First-principles data

Pd4FeDy in P-6m2 | PET-OMat-S (machine-learned potential) | Voigt–Reuss–Hill shear modulus: 41.85 GPa | Young's modulus E in the Hill approximation: 113.3 GPa | C11: 177.9 GPa | C12: 97.96 GPa | C13: 94.07 GPa | C33: 242.0 GPa
Ga3AsSb2 in I-4m2, uniaxial strain ε = +1.2% along [001] | DFT-r2SCAN | softest optical mode frequency at q = 0 (negative if unstable): 49.78 cm^-1
NaCuMnF6 in P42nm | DFT-r2SCAN | total magnetic moment per atom: 0.33 Bohr magnetons per atom
Cu4O3 in I41/amd, +1.2% biaxial strain in the (001) plane | DFT (LDA) | computed energy band gap: 0.00 eV [experimental value: Cu4O3 (I41/amd): optical gap 1.37 eV (the onset of strong absorption, above a weaker tail, at room temperature, by optical absorption, on a film)]
Pb4Sb2S5Te2 in R-3m | rev-vdW-DF2 (remark: doubtful: the gap is so narrow that the bands may be inverted) | orientationally averaged effective hole mass (harmonic average): 0.100 m0
ScAlGa6O12 in P1, +0.75% biaxial strain in the (001) plane | DFT-HSE06 | computed direct band gap: 4.307 eV
Sn5PbC6 in P3m1 | PET-MAD-S 1.6 (machine-learned potential) | bulk modulus B: 120 GPa
Al2In4As3Sb3 in Cm | DFT-r2SCAN | mean distance d_avg of the 4 nearest atoms from the As site: 2.606 angstrom
Al4GaScN6 in Cm | DFT-PBE (remark: doubtful) | orientationally averaged effective hole mass (harmonic average): 2.181 m0
Nb2TaC3 in Immm, uniaxial strain ε = -0.75% along [001] | DFT-r2SCAN | D(E) averaged from about 0.2 eV below to about 0.2 eV above E_F: 0.320 states/eV per atom | E(ε) − E(0): 0.986 meV/atom | uniaxial tensile stress (negative in compression): -3.833 GPa
Ca3Cu2O4Cl2 in I4/mmm, -2.4% uniaxial strain along [001] | r2SCAN+D3(BJ)-ATM | D(E) averaged from about 0.4 eV below to about 0.4 eV above E_F: 0.140 states/eV per atom
indium phosphide in R-3m | DFT (LDA) | cell volume per atom: 24.8 Å³ per atom [experimental value: InP (F-43m): volume 25.27 Å³/atom (diffraction)]
Mg3N in P6322 | DFT-PBE | calculated density: 2.201 g cm⁻³ | average nearest-neighbor distance: 2.184 angstrom | lattice parameter a: 5.426 angstrom | unit cell dimension c: 5.145 angstrom | mean distance d_avg of the 2 nearest atoms from the Mg site: 2.184 angstrom
ZnMgO2 in P3m1 | HSE06@PBE | computed energy band gap: 3.46 eV [experimental value: ZnMgO2 (alloy, P63mc): band gap 4.5 eV (film)]
In6Se5S, two-dimensional crystal, under an in-plane biaxial strain of +2% | DFT-PBE | E(ε) − E(0): 5.359 meV/atom | mean in-plane 2D stress (positive = tensile): 1.181 N/m
CuPt-ordered InGaSb2 in R3m, -1% uniaxial strain along [0001] | DFT-PBE | E(ε) − E(0): 0.790 meV/atom | uniaxial tensile stress (negative in compression): -0.719 GPa
wurtzite SiGe | DFT-PBE (remark: without LO-TO splitting) | highest phonon wavenumber at q = 0 (without LO–TO splitting): 398 cm^-1 [experimental value: Si0.5Ge0.5 (diamond-type random alloy, Fd-3m): highest zone-centre phonon 490 cm⁻¹ (film, 300 K, Raman scattering)]
vanadium diselenide, two-dimensional crystal | revPBE | D(E) averaged from about 0.2 eV below to about 0.2 eV above E_F: 0.498 states/eV per atom | spin polarisation in the vicinity of the Fermi level: 81.47 % | maximum local spin moment: 1.417 μB
B3PAsSb in P3m1 | B3PW91 | computed energy band gap: 1.60 eV
TiMg4SiO8 in F-43m | PBEsol+U | computed energy band gap: 4.87 eV
Ag5Ge2 in R-3m, +1% biaxial strain in the (10-10) plane | DFT-PBEsol | D(E) averaged from about 0.2 eV below to about 0.2 eV above E_F: 0.319 states/eV per atom | E(ε) − E(0): 0.760 meV/atom | mean in-plane stress σ_∥ (positive = tensile): 0.773 GPa
Ga2O2Se in I4/mmm | DFT-r2SCAN (remark: doubtful: it includes the strain energy of another functional's geometry) | ΔE_f: -1.03 eV per atom
BiGaO4 in P3121 | SevenNet-0 (machine-learned potential) | cell volume per atom: 16.1 Å³ per atom
NiCo3Fe4 in P4/mmm, uniaxial strain ε = +1.5% along [110] | EAM (force field) | cell volume per atom: 11.4 Å³ per atom